First-principles data

Q: What does MACE-MPA-0 (machine-learned potential) give for Cu5Pt5InPb [Pmm2] (2/2 SL)?
A: The volume per atom is 15.4 Å^3/atom.

Q: What does HSE06+D3 give for a nanosheet of Sb2SSe2 (parallel-stacked bilayer, Se on top of S)?
A: The E_vac − E_VBM is 5.53 eV.

Task: estimate the r2SCAN+D3(BJ) result for 1T-TaS2 [P-3m1].
Answer: volume per atom 19.3 Å^3/atom
Experimentally, TaS2 (Fmm2) has a volume of 35.06 Å³/atom (diffraction).

Q: What does r²SCAN give for CaFeRuNi3 [P6/mmm] (2/2 SL)?
A: The near-Fermi-level density of states (DOS, window half-width ≈ 0.4 eV) is 0.716 states/eV per atom, the DOS spin polarization near EF is -34.38 % and the maximum site-projected spin moment is 3.027 μB.

Q: What does HSE give for BaLiCuO2 [Imma] (1 + 1 superlattice)?
A: The mass per unit volume is 4.898 g/cc, the average nearest-neighbor distance is 1.984 angstrom, the unit-cell parameter a is 5.532 angstrom, the cell length b is 5.814 angstrom, the c lattice constant is 10.11 angstrom and the avg. distance from Cu to its 2 NNs is 1.831 angstrom.

Q: What does BEEF-vdW give for Cu3Ag3Sn2 [Pmm2] (1/1 SL)?
A: The near-Fermi-level density of states (DOS, window half-width ≈ 0.4 eV) is 0.267 states/eV per atom.

Q: What does r²SCAN give for Ru3AsP [P3m1] (3 + 3 superlattice)?
A: The near-Fermi-level density of states (DOS, window half-width ≈ 0.4 eV) is 0.603 states/eV per atom.

Q: What does SevenNet-l3i5 (machine-learned potential) give for La2NiPtGe4 [C2/m] (2 + 2 superlattice)?
A: The volume per atom is 20.6 Å^3/atom.

Task: estimate the SOGGA result for VMoB3 [C2/m] (2/2 SL).
Answer: formation energy per atom -0.70 eV atom⁻¹

Task: estimate the DFT-LDA result for Co4Al4GaGe [P-3m1] (1/1 SL).
Answer: near-Fermi-level density of states (DOS, window half-width ≈ 0.4 eV) 0.687 states/eV per atom

Task: estimate the r2SCAN+rVV10 result for Sc4Fe4Si3Ge [Pm] (remark: doubtful: it includes the strain energy of another functional's geometry).
Answer: formation energy per atom -0.51 eV atom⁻¹

Q: What does HSE give for Ta2Zn3Pt3 [Pmc21] (2/2 SL)?
A: The volume per atom is 15.7 Å^3/atom.

Q: What does rev-vdW-DF2 give for ordered Zr0.5Ti0.5Te2 [P2/m]?
A: The volume per atom is 28.1 Å^3/atom.

Q: What does MACE-MPA-0 (machine-learned potential) give for Co2Ni2SnSi [Pmc21] (1/1 SL)?
A: The θD^el is 377.1 K.

Q: What does PET-OMAD-S (machine-learned potential) give for Hf2CuPd [Pmm2] (3/3 SL)?
A: The bulk modulus K is 134 GPa.

Task: estimate the r²SCAN result for ZrMnCoSn [F-43m] (remark: doubtful: the cells may be in different spin or electronic states, so their differences needn't come from the stated change).
Answer: calculated E_gap 0.17 eV

Q: What does optB88-vdW give for Ti5V [P-62m]?
A: The near-Fermi-level density of states (DOS, window half-width ≈ 0.4 eV) is 1.500 states/eV per atom.

Task: estimate the GGA-PBEsol result for RuBC [Pmm2] (1/1 SL).
Answer: volume per atom 8.6 Å^3/atom

Q: What does MS-PBEl give for In2S [Cmcm]?
A: The near-Fermi-level density of states (DOS, window half-width ≈ 0.4 eV) is 0.242 states/eV per atom.

Task: estimate the PET-OMAD-S (machine-learned potential) result for Ca4Pt4ZnCd [Pmmn] (2/2 SL).
Answer: bulk modulus K 83 GPa

Q: What does LAK give for YLu [P-3m1] (2/2 SL)?
A: The near-Fermi-level density of states (DOS, window half-width ≈ 0.4 eV) is 1.517 states/eV per atom.

Q: What does RPA@r2SCAN give for RuC [P-6m2]?
A: The formation energy per atom is 0.64 eV atom⁻¹.

Task: estimate the v2-sregTM result for TiNiSi-type MnCoGe.
Answer: near-Fermi-level density of states (DOS, window half-width ≈ 0.4 eV) 0.446 states/eV per atom, DOS spin polarization near EF -17.37 % and maximum site-projected spin moment 3.298 μB
When it is measured, the ordered moment is 3.54 μB (for Mn, 1.2 K, neutron powder diffraction).

Task: estimate the GGA-PBEsol result for LiCoIrSi [F-43m] (1 + 1 superlattice).
Answer: bulk modulus K 219 GPa